DFT results

Task: estimate the RPBE result for a neutral Si interstitial in GeSi2N4 [Cc] (28-atom cell, from the pure elements) (remark: doubtful: it includes the strain energy of another functional's geometry).
Answer: energy of formation 7.6 eV

Q: What does DFT (PBE) give for the (001) surface of HfZrO4 [P21] (5.3 Å film)?
A: The mean distance to the closest neighbouring atom is 1.985 Å, the vertical distance between the film's topmost and bottommost nuclei is 4.590 Å and the minimum nearest-neighbour distance is 1.923 Å.

Q: What does DFT (PBE) give for the niobium tungsten chromium phosphide NbW2CrP2 [P4mm]?
A: The cell volume per atom is 15 Å3/atom.

Q: What does DFT (PBEsol) give for a (001) film of Co2Ni2Cu (about 12 Å thick (on the ordered crystal's own axes), with Ir for the outermost Co)?
A: The density of states within about 0.2 eV of the Fermi energy is 1.300 states/eV per atom, the spin polarization near the Fermi level is -41.61 % and the maximum local spin moment is 1.691 μB.

Task: estimate the DFT (PBEsol) result for silicon replacing gallium (site 2 of 2) in ordered In0.5GaAl0.5O3 [R3] (sublattice concentration 1/8).
Answer: substitution energy -0.7 eV

Task: estimate the WC result for cadmium replacing indium (site 1 of 2) in ordered In0.5Ga0.5P [P3m1] (doped with 12.5% cadmium).
Answer: computed largest energy gap near the Fermi level 0.740 eV and computed HOMO-LUMO gap 0.000 eV
Measurements on undoped In0.5Ga0.5P (alloy, F-43m) find a band gap of 1.85 eV (direct).

Task: estimate the DFT (PBEsol) result for a (001)-oriented orthorhombic platinum silicide surface (film 5.9 angstroms in thickness).
Answer: γ_surf 1.7 J m-2

Task: estimate the DFT (PBEsol) result for the (11-20) surface of delta-WN [P-6m2] (7.1 Å film).
Answer: γ_surf 2.1 J m-2

Task: estimate the vdW-DF-C09 result for a (11-20)-oriented w-aluminum nitride surface (film 9.4 angstroms in thickness).
Answer: ionization potential (IP) 5.9 eV
Measurements on AlN (P63mc) find an ionisation energy of 9.5 eV (air-exposed epitaxial film, unchanged after sputter and anneal, synchrotron ARUPS).

Q: What does r2SCAN meta-GGA give for scrutinyite-type tin dioxide?
A: The computed minimum direct band gap is 1.626 eV.
Experimentally, SnO2 (Pbcn) has a band gap of 3.74 eV (film, optical transmission).

Task: estimate the vdW-DF-C09 result for intermetallic Nb2W2Mo [Cm].
Answer: density of states within about 0.4 eV of the Fermi energy 0.554 states/eV per atom

Q: What does SevenNet-l3i5 (machine-learned potential) give for ordered Ga0.5AlIn0.5O3 [R3]?
A: The formation enthalpy is -2.3 eV/atom.